Computed values

r²SCAN+D4 predicts that PtSe in P4_2/mmc, #131 has an average volume per atom of 21 Å3/atom. r²SCAN gives rhombohedral NdAlO3 an average volume per atom of 11 Å3/atom. In the lab, NdAlO3 (R-3c) shows a volume of 10.69 Å³/atom (diffraction).